Computed values

We ran DFT-LDA on MgBaTe2 (space group P4/mmm, tetragonal) and found that its elastic stiffness coefficient c44 is 10.93 GPa, its VRH Poisson's ratio is 0.287, its longitudinal wave velocity of the polycrystalline aggregate is 3.595 km/s, its transverse wave speed c_T in a polycrystalline solid is 1.963 km/s and its Debye temperature from elastic constants is 200.2 K.

We ran SevenNet-l3i5 (machine-learned potential) on W2V3 (space group R-3m, rhombohedral) and found that its elastic stiffness coefficient c44 is 43.45 GPa, its VRH Poisson's ratio is 0.408, its longitudinal wave velocity of the polycrystalline aggregate is 4.887 km/s, its transverse wave speed c_T in a polycrystalline solid is 1.929 km/s and its Debye temperature from elastic constants is 267.1 K.

When Ti2CrIr2CuGa2 (space group P-4m2) is calculated with SevenNet-l3i5 (machine-learned potential), the elastic stiffness coefficient c44 is 75.15 GPa, the VRH Poisson's ratio is 0.426, the longitudinal wave velocity of the polycrystalline aggregate is 4.584 km/s, the transverse wave speed c_T in a polycrystalline solid is 1.643 km/s and the Debye temperature from elastic constants is 230.4 K.

When NiCo4Ti (space group F-43m, cubic) is calculated with DFT (PBEsol), the elastic stiffness coefficient c44 is 94.73 GPa, the maximum site-projected spin moment is 1.357 μ_B, the VRH Poisson's ratio is 0.311, the longitudinal wave velocity of the polycrystalline aggregate is 6.152 km/s, the transverse wave speed c_T in a polycrystalline solid is 3.223 km/s and the Debye temperature from elastic constants is 476.9 K.

When Ge7STe6 (space group R-3m) is calculated with PET-OMAD-S (machine-learned potential), the elastic stiffness coefficient c44 is 52.84 GPa, the VRH Poisson's ratio is 0.260, the longitudinal wave velocity of the polycrystalline aggregate is 3.879 km/s, the transverse wave speed c_T in a polycrystalline solid is 2.209 km/s and the Debye temperature from elastic constants is 251.2 K.

We ran MACE-MPA-0 (machine-learned potential) on LuLaGeN2O2 (space group P3m1, trigonal) (remark: doubtful: the cell is unstable against strain in DFT) and found that its elastic stiffness coefficient c44 is 3.76 GPa and its VRH Poisson's ratio is 0.422.

When Ni3MnHf2 (space group R-3m, rhombohedral) is calculated with PET-OMat-S (machine-learned potential), the elastic stiffness coefficient c44 is 51.18 GPa, the VRH Poisson's ratio is 0.309, the longitudinal wave velocity of the polycrystalline aggregate is 4.476 km/s, the transverse wave speed c_T in a polycrystalline solid is 2.352 km/s and the Debye temperature from elastic constants is 323.7 K.

We ran r2SCAN meta-GGA on KCuF6 (space group R-3) and found that its elastic stiffness coefficient c44 is 6.61 GPa, its longitudinal wave velocity of the polycrystalline aggregate is 3.220 km/s, its transverse wave speed c_T in a polycrystalline solid is 1.687 km/s and its Debye temperature from elastic constants is 236.5 K.

We ran PET-OMAD-S (machine-learned potential) on ZnLaGe (space group P63/mmc, hexagonal) and found that its elastic stiffness coefficient c44 is 48.77 GPa, its VRH Poisson's ratio is 0.235, its longitudinal wave velocity of the polycrystalline aggregate is 4.434 km/s, its transverse wave speed c_T in a polycrystalline solid is 2.610 km/s and its Debye temperature from elastic constants is 305.6 K.

When Co2ZrSi2 (space group I4/mmm) is calculated with PET-OMat-S (machine-learned potential), the elastic stiffness coefficient c44 is 103.3 GPa, the VRH Poisson's ratio is 0.261, the longitudinal wave velocity of the polycrystalline aggregate is 6.862 km/s, the transverse wave speed c_T in a polycrystalline solid is 3.900 km/s and the Debye temperature from elastic constants is 541.3 K.

We ran MACE-MPA-0 (machine-learned potential) on CrSi2 (space group P4/mmm) (remark: not the ground state) and found that its elastic stiffness coefficient c44 is 76.92 GPa, its VRH Poisson's ratio is 0.332, its longitudinal wave velocity of the polycrystalline aggregate is 6.491 km/s, its transverse wave speed c_T in a polycrystalline solid is 3.255 km/s and its Debye temperature from elastic constants is 454.8 K. As measured, CrSi2 (P6222) has a Poisson's ratio of 0.16 (single crystal) and a Debye temperature of 793 K (single crystal, from elastic constants, from the single-crystal elastic constants of Nakamura).

We ran DFT (PBEsol) on Sn3Pb3S4Se2 (space group P3m1, trigonal) and found that its elastic stiffness coefficient c44 is 50.64 GPa, its VRH Poisson's ratio is 0.267, its longitudinal wave velocity of the polycrystalline aggregate is 3.837 km/s, its transverse wave speed c_T in a polycrystalline solid is 2.163 km/s and its Debye temperature from elastic constants is 243.4 K.

We ran MACE-MPA-0 (machine-learned potential) on Ni7V (space group P-6m2, hexagonal) (on the lattice of HfNi7) and found that its elastic stiffness coefficient c44 is 53.87 GPa, its VRH Poisson's ratio is 0.286, its longitudinal wave velocity of the polycrystalline aggregate is 5.358 km/s, its transverse wave speed c_T in a polycrystalline solid is 2.933 km/s and its Debye temperature from elastic constants is 426.1 K.

When ordered Mg0.8Zn0.2Te (space group R-3m, rhombohedral) is calculated with PET-MAD-S 1.6 (machine-learned potential), the elastic stiffness coefficient c44 is 26.21 GPa, the VRH Poisson's ratio is 0.294, the longitudinal wave velocity of the polycrystalline aggregate is 3.882 km/s, the transverse wave speed c_T in a polycrystalline solid is 2.099 km/s and the Debye temperature from elastic constants is 235.7 K.

When Sc4AsSe3 (space group I4/mmm, tetragonal) is calculated with SevenNet-0 (machine-learned potential), the elastic stiffness coefficient c44 is 17.40 GPa, the VRH Poisson's ratio is 0.330, the longitudinal wave velocity of the polycrystalline aggregate is 4.791 km/s, the transverse wave speed c_T in a polycrystalline solid is 2.413 km/s and the Debye temperature from elastic constants is 293.2 K.

We ran SG4 on rock-salt InSe (space group Fm-3m) (at 1.5 GPa) and found that its elastic stiffness coefficient c44 is 12.53 GPa, its VRH Poisson's ratio is 0.375, its longitudinal wave velocity of the polycrystalline aggregate is 3.704 km/s, its transverse wave speed c_T in a polycrystalline solid is 1.656 km/s and its Debye temperature from elastic constants is 193.6 K. In experiments on InSe (hexagonal) at ambient pressure, the Debye temperature is 190 K.